Computed values

* Mo2AgLaO8 in No. 82: r²SCAN static ε_r 13.0
* MgLa2GeO6 in R-3, +3% uniaxial strain along [11-20], other dimensions held: GGA-PBEsol static ε_r 29.7
* Pt2BrCl5I2 in Cm: r2SCAN+D3(BJ) (remark: doubtful) static ε_r 9.8
* ordered Sc0.5In0.25Al0.25N in No. 12: GGA-PBEsol static ε_r 42.2
* BiTaBaO6 in No. 149: GGA-PBEsol static ε_r 16.3
* monoclinic WZnO4: GGA-PBEsol static ε_r 19.0; vs measured: static permittivity 15 (microwave permittivity)
* ordered Ba0.25Sr0.75O in No. 221: r²SCAN (remark: doubtful: two programs disagree under PBEsol) static ε_r 30.5
* HfAg3NaS4 in No. 215, sheared by +2.25% between the [001] and [110] axes: r²SCAN static ε_r 6.8
* TlIrTiMg in No. 216: GGA-PBEsol (remark: doubtful) static ε_r 42.1
* LaTeO3F in No. 2, [100] axis strained uniaxially by +1%: r²SCAN static ε_r 8.8
* BaSiN2 in No. 122: SOGGA11 static ε_r 31.1
* LaAgF4 in P4/mmm: GGA-PBEsol static ε_r 10.3